With DFT-r2SCAN, we obtain for CrMnB₃ [Cmcm] a rigidity modulus of 178 GPa and an elastic modulus (E) of 407 GPa.
With r²SCANh, of the electrons alone, at long wavelengths, we obtain for NaAl₅Ti₂O₁₂ [Pbam] a birefringence of 0.170 and a refraction index of 1.861.
Calculations on Hf₃SiC [Cmcm] with r²SCAN+rVV10 yield a second-largest principal plasma energy ħω_p as a fraction of the largest of 0.61, an integrated solar absorptance A_sol of an optically flat surface of 50 %, a luminous transmittance in daylight (10 nm film) of 31 %, a plasmonic quality factor −ε1/ε2 at 633 nm of 0.00, a reflectivity R(λ = 633 nm) of 44 % and a reflectance contrast between polarisations at 633 nm of 5 points.
With Boltzmann equation in r²SCAN+U, we obtain for ZrVO₄ [P2/c] a coherence fraction κC/κL at 300 K (r2SCAN+U, BTE) of 5.77 % and a mean fractional phonon linewidth ⟨Γ/ω⟩ at T = 300 K from r²SCAN+U of 1.8 %.
With DFT-HSE06, we obtain for Bi₂GeO₅ [Cmc2₁] a calculated electronic band gap of 3.7 eV. Experiment gives Bi2GeO5 (orthorhombic, Cmc21) an optical gap of 3.35 eV (powder, nanostructure, from absorption edge near 370 nm, nanosheet microflowers, UV-vis diffuse reflectance).
Calculations on Mg₃MnTe₄ [I-42m] with DFT-r2SCAN yield a formation enthalpy of -0.9 eV/atom.
With strained cells' stresses (r²SCAN), we obtain for orthorhombic barium hydride a longitudinal elastic constant cl (input to AMSET) of 55 GPa.
Calculations on SrNi₃S₃ [P6₃/m] with r²SCAN+rVV10 yield a bulk modulus of 74 GPa.
Calculations on Ba₃CoO₅ [I4/mcm] with DFT-r2SCAN yield an atomic volume of 17 A^3/atom.
With DFT-r2SCAN, we obtain for NbO(AsO₄) [P4/nmm] a density of 4.51 g/cm³, a decomposition energy ΔEd (compound minus competing phases) of 6 meV per atom and an E_coh per atom of 5.46 eV/atom.
With DFT-r2SCAN, we obtain for a (11-20) slab of CdBe₃Se₄ [R3m] an ionization potential (IP) of 5.7 eV.
With r²SCAN+rVV10, we obtain for Mg2ZnO3 [P-3m1] an a-axis lattice thermal conductivity at 300 K (r2SCAN, phonon BTE) of 15.66 W/m-K, a component of the lattice thermal conductivity tensor along b at 300 K (DFT-r2SCAN, BTE) of 15.66 W/m-K, a lattice contribution to the c-axis thermal conductivity at 300 K from Boltzmann transport theory at the r2SCAN level of 9.98 W/m-K, a Λ at κ_cum/κL = 0.5 (r2SCAN phonon BTE, 300 K) of 14.4 nm, an isotopically pure average lattice thermal conductivity at 300 K (r2SCAN, BTE) of 14.33 W/m-K and a Γ_4ph/Γ_total of heat-carrying phonons at 300 K (r2SCAN, BTE) of 8.4 %.
Calculations on TmIn(BO₃)₂ [R-3] with harmonic phonons in HSE06 (as a correction to r²SCAN's) yield a ⟨ωph⟩ (HSE06) of 517 cm⁻¹, a HSE06 zero-point energy of 96.2 meV per atom, a lowest phonon frequency at cell-doubling wavevectors (HSE06, negative if imaginary) of 65 cm⁻¹ and a highest phonon frequency calculated with HSE06 of 1400 cm⁻¹.
With Boltzmann equation in r²SCAN+rVV10, with Cd's mass set to 24.3, we obtain for MgCdSi₂P₄ [I-4] (temperature: 300, grain: 50, mass of: Cd, mass: 24.3) an average lattice thermal conductivity at 300 K for a grain size of 50 nm (BTE, r2SCAN, atomic mass of one element modified) of 8.02 W/m-K.
Calculations on monoclinic gallium(III) sulfide with DFT-r2SCAN yield a κL along the highest-κ direction at 300 K (r2SCAN, BTE) of 10.76 W/m-K.
Calculations on AgHg2InTe4 [I-42m] with DFT-HSE06 yield a calculated Eg (direct) of 0.48 eV.
With r²SCAN+rVV10, from the optical spectrum, we obtain for pyrite-type rhodium ditelluride a plasma frequency ωp of the free electrons of 4.01 eV.
With DFT-r2SCAN, we obtain for CrN₂ (chromium dinitride) [P6₃/mmc] a rigidity modulus of 250 GPa and an elastic modulus (E) of 604 GPa.
With DFT-r2SCAN, we obtain for Hf2InN [P63/mmc] a root mean square Fermi velocity of 5.57 10⁵ m/s, an unscreened plasma frequency along a of 4.21 eV, an ωp,b of 4.21 eV and an intraband plasma frequency for c-axis polarisation of 3.75 eV.
Calculations on the (11-3) surface of Sr2YNbO6 [P21/c] with DFT-r2SCAN yield a surface energy σ of 1.2 J m⁻².
Calculations on HfAs₂ (hafnium diarsenide) [Pnma] with r²SCAN with the coupling to phonons yield a Sommerfeld constant γ from r2SCAN of 0.74 mJ/(mol K²).
With HSE06+D3, we obtain for CdZnSeS [R3m] an atomic volume of 23 A^3/atom.
Calculations on K₂Cu₉CdV₆O₂₆ [Pm] with r²SCAN+U (remark: without scattering by spins) yield a BTE-calculated LTC along the a axis at 300 K using r2SCAN+U of 1.39 W/m-K, a κ_lat,b (300 K, BTE, r²SCAN+U) of 1.09 W/m-K, a c-axis lattice thermal conductivity at 300 K from the Boltzmann transport equation with r2SCAN+U of 0.61 W/m-K, a lattice thermal conductivity along the most conductive direction at 300 K (BTE, r2SCAN+U) of 1.39 W/m-K and an average lattice thermal conductivity of the isotopically pure crystal at 300 K (BTE, r2SCAN+U) of 1.03 W/m-K.
Calculations on CaCrO₄ (calcium chromate) [I4₁/amd] with r²SCAN+U yield an atomic volume of 14 A^3/atom. In experiments on CaCrO4 (I41/amd), the volume is 13.89 Å³/atom (diffraction).